First-principles data

| Formula | Symmetry | Case | observed | Method | Result |
|---|---|---|---|---|---|
| Heusler MnCo2Ge | - | - | ordered moment = 3.25 μB (for Mn, XMCD) | r²SCAN | density of states within about 0.4 eV of the Fermi level 0.358 states/eV per atom; largest spin moment on one atom 3.177 μB |
| LiGaS2 (lithium gallium disulfide) | I-42d | (110) face, 10.0 Å film | - | GGA-PBE | mean distance to the nearest neighbour 2.304 Å; distance between the film's outermost nuclei 8.571 Å; shortest distance between two atoms 2.167 Å |
| Cs2Y2Cd2Te5Se | Amm2 | - | - | PET-OMat-S+D3(BJ) (machine-learned potential) | transverse speed of sound in a polycrystal 1.662 km/s; elastic Debye temperature 167.4 K |
| GeSi3 | R-3m | - | - | LDA | density of states within about 0.4 eV of the Fermi level 0.454 states/eV per atom |
| delafossite copper indium oxide(11-20) surface | R-3m | 5.0 Å film | - | r²SCAN | electron affinity 4.04 eV |
| O2 Pb1 S1 Ti1 | P4mm | neutral Ti-on-Pb antisite, 30-atom cell, from the pure elements | - | GGA-PBE | defect formation energy -2.13 eV |
| ZrNbCN | R3m | (11-20) surface, 6.4 Å film | - | GGA-PBEsol | work function 3.48 eV |
| Ni1 Pt1 Si2 | Pm | neutral Si vacancy (next to 2 Ni, 4 Pt and 4 Si), 24-atom cell | - | r²SCAN | mean outward shift of the defect site's first shell of neighbours -0.035 Å; largest shift of a host atom 0.217 Å |